gold (Au)
functional: PBE
density of states within about 0.4 eV of the Fermi level: 0.315 states/eV per atom

Al3AsInSb3 [R3m, no. 160]
functional: LDA
bulk modulus: 56 GPa

Al4HfZrC5 [R3m], Sn substituting for Al (site 1 of 4), 1 in 12
functional: PBEsol
lattice constant a: 3.339 Å
lattice constant c: 41.06 Å
mean distance from the doped site to its 4 nearest neighbours: 2.133 Å
change in volume per atom: 1.881 %

Al3In2P3Sb2 [Cm, no. 8]
functional: PBE
electron effective mass: 0.09 m_e

SSb2SeTe [R3m, no. 160], two-dimensional crystal, 1 layer thick
functional: r2SCAN+D3(BJ)
remark: doubtful
ionization potential: 5.63 eV

CNTi2(11-20) slab [R-3m, no. 166], 6.1 Å thick
functional: PBE
mean distance to the nearest neighbour: 2.009 Å
distance between the film's outermost nuclei: 4.584 Å
shortest distance between two atoms: 1.977 Å

SnSb2Te4 [R-3m]
functional: LDA
volume: 31.1 Å³/atom
experimental value: volume = 31.94 Å³/atom (diffraction)

CHfN2Nb2 [Imm2, no. 44]
functional: PET-OMat-S (machine-learned potential)
formation energy: -1.11 eV/atom

Al5GaN6 [P31m], (10-10) surface, 14.1 Å film
functional: LDA
calculated smallest direct gap: 3.060 eV

Hf2Ti3N5 [R-3m], C substituting for N (next to 3 Hf and 3 Ti), 20% C
functional: PBE
lattice constant a: 3.117 Å
lattice constant c: 37.83 Å
mean distance from the doped site to its 6 nearest neighbours: 2.200 Å
change in volume per atom: 1.470 %

As2In4PSb [Pmm2, no. 25], neutral v_In (next to 2 As and 2 P), simulation box of 32 atoms
functional: PBE
remark: doubtful
net spin moment of the cell: 0.340 μB
largest spin moment on one atom: 0.017 μB

Ag2AuIn [F222, no. 22]
functional: PET-OMat-S (machine-learned potential)
volume: 18.9 Å³/atom

AsIn6P5 [C222, no. 21], neutral v_P (site 1 of 3), 24-atom host supercell, chemical potentials taken from the elemental phases
functional: PET-OMat-S (machine-learned potential)
formation energy: 2.10 eV

O14S2Si4Sn3Zr [Pm, no. 6]
functional: LDA
hole mass (harmonic mean over directions): 1.071 m_e
energy of mixing from Zr2Si2SO7 and Sn2Si2SO7 in the Cm structure: -16.16 meV/atom

B2C2La [P4/mbm, no. 127]
functional: SevenNet-0 (machine-learned potential)
volume: 11.6 Å³/atom
experimental value: volume = 11.55 Å³/atom (diffraction)

Al4CuIr [R-3m, no. 166], Fe_Ir, 1 out of 4
functional: PBEsol
density of states within about 0.4 eV of the Fermi level: 0.411 states/eV per atom

AlGaN2 [Cm, no. 8], neutral v_N (site 2 of 6), 24-atom host supercell, chemical potentials taken from the elemental phases
functional: PBE
remark: doubtful: it includes the strain energy of another functional's geometry
formation energy: 3.30 eV

MgCd, (110) film, about 8 Å thick, with Ca for the outermost Cd
functional: PBEsol
work function: 2.54 eV

S3SeSnTi [P3m1, no. 156]
functional: PBE+D3(BJ)
lattice constant a: 3.555 Å
lattice constant c: 11.68 Å

Na3SSe5Y3 [Cm, no. 8]
functional: SevenNet-0 (machine-learned potential)
transverse speed of sound in a polycrystal: 2.211 km/s
elastic Debye temperature: 248.5 K

zinc-blende indium bismuthide(110) slab, 11.9 Å thick
functional: PBE
remark: doubtful: the gap is so narrow that the bands may be crossed or inverted
calculated smallest direct gap: 0.057 eV

AlAs4BGa2(11-20) slab [P3m1, no. 156], 9.6 Å thick
functional: PBE+D3(BJ)
calculated smallest direct gap: 0.987 eV

TiMoN [Imma], (110) surface, 4.5 Å film
functional: PBEsol
surface energy: 2.95 J/m2

Al3As5In3P [Pmm2, no. 25], neutral As_In (site 2 of 3), 24-atom host supercell, chemical potentials taken from the elemental phases
functional: PBE
formation energy: 1.56 eV